Calculated properties

Formula & Space group & Case & Theory & Remark & Result & measured \\
\hline
ZnLiRuZr$_{3}$ & I4/mmm & - & r2SCAN+SOC & - & average DOS within approximately ±0.4 eV of the Fermi level 0.681 states/eV per atom; ΔH$_{mix}$ relative to Zr$_{3}$RuZn$_{2}$ (P4/mmm) and Zr$_{3}$RuLi$_{2}$ (P4/mmm) -44.18 meV atom⁻¹ & - \\
ScCsS$_{2}$ & P6$_{3}$/mmc & (11-20) slab, 7.7 Å film & DFT-PBEsol & - & γ$_{surf}$ 0.4 J m-2 & - \\
CuAgYCa & F-43m & neutral antisite Ca on the Y sublattice, 32-atom cell & DFT (LDA) & - & average DOS within approximately ±0.4 eV of the Fermi level 0.706 states/eV per atom & - \\
Mg3La & P63/mmc & (0001) surface, 5.2 Å film & DFT-r2SCAN & - & E$_{vac}$ − E$_{F}$ 3.3 eV & - \\
Rh$_{5}$Ti$_{2}$Si & Pbam & neutral Ti monovacancy, 32-atom cell & DFT-HSE06 & - & average DOS within approximately ±0.4 eV of the Fermi level 0.401 states/eV per atom & - \\
AgLaMgCa & P4mm & (110) slab, 10.6 Å film & HISS+SOC & - & average DOS within approximately ±0.2 eV of the Fermi level 0.702 states/eV per atom & - \\
MoNb$_{2}$Ti & Fm-3m & (110) slab, 9.1 Å film & SG4 & - & average DOS within approximately ±0.2 eV of the Fermi level 1.492 states/eV per atom & - \\
NiRu$_{5}$Nb$_{4}$ & C2/m & (110) slab, 8.0 Å film & DFT-r2SCAN & - & γ$_{surf}$ 2.8 J m-2 & - \\
PtPdGe & P6$_{3}$mc & substitutional As impurity at the Ge site, 1 in 12 & r2SCAN+D3(BJ) & doubtful: it includes the strain energy of another functional's geometry & substitution energy 0.5 eV & - \\
Ca1 H4 Pt1 & - & (001) film, thickness t ≈ 10 Å (ordered-cell indices) & HSE12 & - & computed lowest direct bandgap 2.776 eV & - \\
CuNbO3 & P-1 & (010) surface, 9.0 Å film & HISS & - & computed E$_{gap}$ 2.9 eV & bulk CuNbO3 (C2/m): band gap = 2.0 eV \\
Pd$_{8}$SeS & P-4 & - & DFT (LDA) & - & average DOS within approximately ±0.4 eV of the Fermi level 0.619 states/eV per atom & - \\
Mo$_{2}$NbTa & P4/mmm & substitutional Zr impurity at the Ta site, 1 in 8 & HISS & - & average DOS within approximately ±0.4 eV of the Fermi level 0.660 states/eV per atom & - \\
AuPt$_{5}$Ca$_{8}$ & I-4 & neutral Pt monovacancy (site 1 of 2), 28-atom cell, from the pure elements & DFT-PBEsol & - & E$_{f}$ 1.1 eV & - \\
Fe$_{7}$Si & I4/mmm & (100) slab, 3.9 Å film & PBEsol+SOC & - & E$_{vac}$ − E$_{F}$ 4.9 eV & - \\
barium sulfide & F-43m & - & DFT-PBEsol & - & Hill-averaged shear modulus G$_{H}$ 3.67 GPa; E$_{Hill}$ 10.57 GPa; single-crystal elastic constant C11 31.85 GPa; single-crystal elastic constant C12 29.21 GPa; single-crystal elastic constant C44 7.05 GPa; Poisson's ratio from the Hill-averaged bulk and shear moduli 0.441 & - \\
Ti3Fe2Al & P4/mmm & - & DFT-r2SCAN & - & cell parameter a 2.939 Å; cell length c 9.582 Å & - \\
PbClI & P3m1 & free-standing 2D crystal, 4 layers & vdW-DF-cx & - & cleavage energy E$_{cl}$ 0.3 J m-2 & - \\
CdPdLa & P31m & substitutional Au impurity at the Pd site (next to 3 Cd and 6 La), 1 in 9 & HSEsol & - & average DOS within approximately ±0.4 eV of the Fermi level 0.598 states/eV per atom & - \\
In2GaN3 & P31m & - & DFT-r2SCAN & doubtful & 193 nm extinction coefficient 0.964 & - \\
AuAgCs$_{2}$Cl$_{2}$Br$_{4}$ & I4/mmm & (100) slab, 3.8 Å film & DFT-HSE06 & - & computed E$_{gap}$ 2.2 eV & - \\
Ga$_{7}$Fe$_{5}$Sc & Imm2 & neutral H in an interstitial position, 26-atom cell & DFT-PBEsol & doubtful: it relaxed to a cell whose proportions differ from the given one's by over 8% & average DOS within approximately ±0.4 eV of the Fermi level 0.619 states/eV per atom; near-E$_{F}$ spin polarization -21.58 %; net magnetic moment of the simulation cell (spin only) 16.53 μ_B; highest spin moment of any atom 2.152 μ_B & - \\
GdSI & Pmmn & free-standing 2D crystal, 2 layers & HSEsol & - & conduction band minimum below the vacuum level 3.9 eV & - \\
Ag$_{2}$Sr & C2/c & - & DFT-r2SCAN & - & average DOS within approximately ±0.4 eV of the Fermi level 0.375 states/eV per atom & - \\
CsClF$_{6}$ & R-3 & neutral Li in an interstitial position, 24-atom cell & PBEsol+D3 & - & net magnetic moment of the simulation cell (spin only) 1 μ_B; highest spin moment of any atom 0.414 μ_B & - \\
BaCo2S3 & Cmcm & - & DFT-r2SCAN & - & cell parameter a 8.612 Å; lattice parameter b 11.13 Å; cell length c 5.270 Å & - \\
SrHSBr & P6$_{3}$mc & (11-20) slab, 11.7 Å film & DFT (LDA) & doubtful: it includes the strain energy of another functional's geometry & γ$_{surf}$ 0.4 J m-2 & - \\
YVN2 & P63/mmc & neutral Y vacancy, 32-atom cell & DFT-PBEsol & - & computed HOMO-LUMO energy gap ΔE$_{HL}$ 0.000 eV & - \\
PtHfSr & P4/nmm & (100) slab, 11.7 Å film & DFT-r2SCAN & - & mean nearest-neighbour distance 2.847 Å; film thickness measured between the outermost atomic centers 9.676 Å; separation of the closest pair of atoms 2.531 Å & - \\
Sc4FeIn3 & P4/mmm & - & r2SCAN+rVV10 & - & mean atomic volume 21 A^3/atom & - \\
Rh3NiAl4 & P4/mmm & - & DFT (LDA) & - & average DOS within approximately ±0.4 eV of the Fermi level 0.370 states/eV per atom & - \\
TaCrC$_{2}$ & P4/mmm & - & MACE-MPA-0 (machine-learned potential) & - & bulk modulus B 290 GPa & - \\